Calculated properties

SevenNet-l3i5 (machine-learned potential) gives monoclinic Ga₃Al₃AsP₅ (space group Cm) a volume of 21.2 Å³/atom. PET-MAD-S 1.6 (machine-learned potential) predicts that GaAl4P3As2 (space group Imm2) has a bulk modulus of 74 GPa. PBE predicts that a (110)-oriented surface of zinc-blende CdTe (space group F-43m) (11.7 Å thin film) has an electron affinity of 4.05 eV. Measurements on CdTe (cubic, F-43m) find an electron affinity of 4.28 eV. PBE gives a (010)-oriented surface of monoclinic GeSi₂N₄ (space group P2₁/m) (4.4 Å thin film) an ionization energy of 5.75 eV. PET-MAD-S 1.6+D3(BJ) (machine-learned potential) gives a 2D sheet of monoclinic ordered SnS₁.₅Se₀.₅ (space group Cm) (1 ML) an energy of formation of -0.48 eV/atom. PW91 gives rock-salt TiN (space group Fm-3m) a density of states within about 0.2 eV of the Fermi level of 0.404 states/eV per atom and a mean Fermi velocity of 7.289 10⁵ m/s. PBE predicts that a (001)-oriented surface of karrooite (MgTi₂O₅) (5.0 Å thin film) has a calculated band gap of 2.78 eV. In experiments on bulk MgTi2O5 (pseudobrookite, Cmcm), the band gap is 3.4 eV. r²SCAN predicts that trigonal Mg₂CdZn₃O₆ (space group P3m1) has a shear modulus (Hill average) of 78.38 GPa, a Young's modulus (Hill average) of 204.5 GPa, an elastic constant C11 of 290.1 GPa and an elastic constant C12 of 120.9 GPa. PBEsol predicts that Ta(Sn) in vacancy-ordered double perovskite Cs₂SnI₆ (sublattice concentration 1/4) has a substitution energy of -0.70 eV. PBEsol predicts that monoclinic ordered In₀.₄Al₀.₆As₀.₈Sb₀.₂ (space group Cm) has a mean electron mass of 0.06 m_e. PBE predicts that monoclinic ordered AlAs₀.₅P₀.₂₅Sb₀.₂₅ (space group Pm) has a mean distance from As to its 4 nearest neighbours of 2.500 Å and a mean distance from P to its 4 nearest neighbours of 2.439 Å. PBEsol gives orthorhombic Pt₅NiGe₃Si (space group Amm2) a lattice constant a of 7.360 Å, a lattice constant b of 3.471 Å and a lattice constant c of 11.93 Å. revTPSS gives rhombohedral Pt₃PdBi₈ (space group R-3) a density of states within about 0.4 eV of the Fermi level of 0.430 states/eV per atom. PBEsol gives Mg substituting for Cu in stannite Cu2ZnGeSe4 (space group I-42m) (1 in 8) a lattice constant a of 5.619 Å, a lattice constant c of 11.16 Å, a mean distance from the doped site to its 4 nearest neighbours of 2.546 Å and a change in volume per atom of 2.559 %. HSE06@PBE predicts that a (001)-oriented surface of Ruddlesden-Popper Ba₂ZrO₄ (space group I4/mmm) (13.4 Å thin film) has a calculated smallest direct gap of 4.344 eV. TPSS gives Ga(Mg) in wurtzite MgO (sublattice concentration 1/18) (remark: doubtful: it includes the strain energy of another functional's geometry) a substitution energy of 3.18 eV. HSE06@PBE predicts that the (001) surface of YNbO4 (space group P2/c) (10.6 Å film) has a calculated smallest direct gap of 5.521 eV. Measurements on bulk YNbO4 (monoclinic fergusonite, C2/c) find a band gap of 4.55 eV (powder, UV-vis diffuse reflectance). PBEsol gives a (110)-oriented film of LiZnP (roughly 8 Å in thickness, outermost Li sites occupied by Ag) an ionization energy of 4.44 eV. SevenNet-0 (machine-learned potential) predicts that V(Ru)× in tetragonal RuNiAl₂ (space group P4/mmm) ((001) biaxial strain ε = -3%, 32-atom cell, relative to the pure elements) has a defect formation energy of 0.97 eV. PBE+D3(BJ) gives a 2D sheet of monoclinic Bi₃SbTe₆ (space group Cm) (1 ML) an energy of formation of -0.11 eV/atom. PBE predicts that the (111) surface of fluorite-type CoSi2 (space group Fm-3m) (18.3 Å film) has a density of states within about 0.2 eV of the Fermi level of 0.468 states/eV per atom. PBE0@PBE predicts that a (110)-oriented surface of c-BN (10.2 Å thin film) has an electron affinity of 3.27 eV. Measurements on BN (cubic, F-43m) find an electron affinity of -0.3 eV. PBE gives a (110)-oriented surface of cubic V₂WTi (space group Fm-3m) (6.5 Å thin film) (remark: doubtful: it includes the strain energy of another functional's geometry) a surface energy of 2.36 J/m2. MACE-MPA-0 (machine-learned potential) predicts that a (10-10)-oriented surface of trigonal Ga₅AlN₆ (space group P31m) (9.5 Å thin film) has a surface energy of 1.58 J/m2.